First-principles data

CrB-type strontium monosilicide | PBEsol (remark: doubtful: it includes the strain energy of another functional's geometry) | heat of formation: -0.51 eV per atom [measured: formation enthalpy -103.4 kJ/mol (powder, 298 K, Knudsen effusion mass spectrometry and weight loss)]
Fe3NiAsP [#31] | r2SCAN (remark: doubtful: it includes the strain energy of another functional's geometry) | heat of formation: -0.17 eV per atom